Simulation summary

CrB-type NiPr
functional: r2SCAN meta-GGA
remark: 4f moments left out
net magnetic moment: 0.00 μB/atom
expt.: saturation moment per atom 1.13 μB (bulk magnetization)

PtGeSe [Pca2<sub>1</sub>, no. 29]
functional: HSE06 hybrid DFT
volume: 18.3 Å³/atom
expt.: volume 18.24 Å³/atom (diffraction)

Pd<sub>5</sub>Mn [P-62m, no. 189]
functional: r2SCAN meta-GGA
density: 10.83 g/cm³
energy above competing phases: 30 meV/atom
cohesive energy: 4.18 eV/atom
states at Fermi level: 0.76 per eV per atom

VNbP [Pnma, no. 62]
functional: r2SCAN meta-GGA
net magnetic moment: 0.00 μB/atom

orthorhombic distrontium silicide, type: fluorite
functional: the RPA on a second structure type (on r²SCAN's orbitals)
relative energy of the fluorite form by the RPA: 14 meV per atom

nickel orthovanadate [Cmce, no. 64]
functional: r2SCAN meta-GGA
formation energy: -1.97 eV/atom

potassium disulfide [P-62m, no. 189]
functional: r²SCAN+rVV10
net magnetic moment: 0.00 μB/atom

MgSb<sub>2</sub>Se<sub>4</sub> [Cmc2<sub>1</sub>, no. 36]
functional: r²SCAN+rVV10
density: 5.14 g/cm³
energy above competing phases: -2 meV/atom
cohesive energy: 3.23 eV/atom

LiBeN [P21/c]
functional: r2SCAN meta-GGA
net magnetic moment: 0.00 μB/atom

Zr<sub>2</sub>Li<sub>6</sub>O<sub>7</sub> [C2/c, no. 15]
functional: r2SCAN meta-GGA
formation energy: -2.78 eV/atom

NH<sub>4</sub>FePO<sub>4</sub>·H<sub>2</sub>O [Pc, no. 7]
functional: r²SCAN+U+rVV10
bulk modulus: 55 GPa

VMg<sub>4</sub>O<sub>5</sub> [I4/m, no. 87]
functional: spin-polarised G0W0 from HSE06 (with r²SCAN+U's spin-orbit coupling added)
splitting of the conduction edge between the spins by G0W0 from HSE06 with spin-orbit coupling: 0.00 eV
band gap by G0W0 from HSE06 with spin-orbit coupling: 4.29 eV
margin from the conduction edge up to the lowest empty d level by G0W0 from HSE06 with spin-orbit coupling: 1.77 eV

La5V2O12 [C2]
functional: r²SCAN+DMFT at 600 K, paramagnetic
largest instantaneous local moment along one axis by DMFT: 1.57 μB
paramagnet's largest lasting local moment along one axis by DMFT: 0.97 μB

CdNi<sub>4</sub> [I4/m, no. 87]
functional: r2SCAN meta-GGA
net magnetic moment: 0.46 μB/atom

LaMnSi [P4/nmm]
functional: revTPSS
formation energy: -0.55 eV/atom

CrFeO<sub>3</sub> [R3c, no. 161]
functional: r2SCAN meta-GGA
density: 5.29 g/cm³
energy above competing phases: 11 meV/atom
cohesive energy: 5.38 eV/atom
expt.: CrFeO3 (R-3c): density 5 g/cm³